First-principles data

Within r2SCAN+rVV10, orthorhombic Au2InGa2Sn [Fmm2] is found to have a net magnetic moment μ of 0.0 μ_B/atom.
Within DFT-r2SCAN, rhombohedral Sr3ErCrO6 [R-3c] (remark: 4f moments left out) is found to have a largest local moment of 2.38 Bohr magnetons, a saturation magnetic polarisation J_s of 0.00 T and an E(lowest non-FM order) − E(FM) of -8 meV per magnetic atom.
Within DFT-r2SCAN, UCoAs2 [P4/nmm] (remark: the magnetic order is undecided) is found to have a net magnetic moment μ of 0.1 μ_B/atom. In the lab, it shows a net moment of 0.45 μB/atom (roughly).
the (001) orthorhombic TiMo2Si6 surface [C222] was studied in DFT-r2SCAN (remark: on the MoSi2 side of (001), nearest to Mo), where its kinetic barrier to dissociation of surface-bound H2 with the r2SCAN meta-GGA equals 0.31 eV and its r2SCAN saddle-point energy for H2 dissociation equals -0.37 eV.
Within DFT-r2SCAN, orthorhombic PtRhF5 [Imma] is found to have a net magnetic moment μ of 0.0 μ_B/atom.
Within DFT-PBE, the NC-Si-CH2-Si-NH2 dimer configuration (strain ε = −1.35%) is found to have a combined strain and steric hindrance energy of 0.64 eV per dimer and an IE of 5.67 eV.
monoclinic AsTe3 [C2] (without spin polarization) was studied in r2SCAN+rVV10, where its ρ equals 6.26 g/cm³, its E_coh per atom equals 2.58 eV/atom and its electronic DOS g(E_F) equals 0.044 per eV per atom.
monoclinic PtP2S6 [C2] was studied in vdW-DF3-opt2, where its net magnetic moment μ equals 0.0 μ_B/atom.
Sr6YSc(BO3)6 [R-3] was studied in DFT-r2SCAN, where its ΔH_f equals -3.2 eV/atom.
Within DFT-r2SCAN, Ni2IrZn2 [C2/m] is found to have a V/N of 12 Å3/atom.
Within r2SCAN+U, scaled to measurement, BaZnF4 [I41/a] is found to have a r2SCAN+U-derived photon energy of Mn(II) emission of 2.04 eV.
Within VASP (PBEsol with hybrid band edges), aluminum-doped silicon with a dopant concentration of 10^19.95 cm⁻³, grown at 650 °C under a hydrogen partial pressure of 10^−1.5 bar and subsequently annealed at 650 °C is found to have a base-10 logarithm of the hole concentration per cm³ of 19.67, an acceptor level measured from the valence-band edge of 0.0327 eV, a log10 of the compensating charge concentration in cm⁻³ of 19.14, a log10 of the solid solubility limit in atoms/cm³ of 17.99 and a dopant chemical potential relative to saturation of 0.621 eV.
The (001) surface of KNi2As2 [I4/mmm] (another cut, no spin) was studied in DFT-PBE, where its specific surface energy equals 0.5 J/m2.
Within DFT-r2SCAN, the (111) cubic AcRh2 surface [Fd-3m] is found to have a specific surface energy of 1.4 J/m2.
Within DFT-HSE06, trigonal ThSi2N2 [P-3m1] is found to have a calculated VBM–CBM gap of 0.2 eV.
Within r2SCAN+rVV10, alpha-NaOH [Cmcm] is found to have a ΔH_f of -1.5 eV/atom. In experiments on it, the formation enthalpy is -427 kJ/mol (298 K).
HfCu4In [R-3m] was studied in DFT-r2SCAN, where its ΔH_f equals -0.1 eV/atom.
Within DFT-PBEsol, the anion-first Al4As3Sb/Ge3Sn interface with Ge3Sn under −1.2% strain is found to have a magnitude of the barrier strain of 0.428 %.
triclinic BeNiF6 [P1] was studied in DFT-HSE06, where its calculated direct gap E_g^dir equals 3.60 eV.
Within r2SCAN+rVV10, rhombohedral NaYPo2 [R-3m] is found to have a V/N of 33 Å3/atom.
Within HSE06+D3, triclinic Sb2Te5O16F8 [P-1] is found to have a calculated VBM–CBM gap of 3.4 eV.
GaSe containing 10^17.68 Cd atoms/cm³, grown at 900 °C and anion richness 0.77 (0 = anion-poor, 1 = anion-rich) was studied in VASP (PBEsol with hybrid band edges), where its base-10 logarithm of the hole concentration per cm³ equals 15.95 and its dopant chemical potential relative to saturation equals -0.277 eV.
Within VASP (r2SCAN), GaP:Mg ([Mg] = 2×10¹³ cm⁻³, ε = +0.6%) (remark: the next with an even envelope) is found to have an energy splitting to the next level of 33.3 meV.
the H-Si-NH-Si(NH)(O)-OCH3 dimer structure at a strain of −1% was studied in DFT-PBE, where its combined strain and steric hindrance energy equals 1.12 eV per dimer and its IE equals 2.97 eV.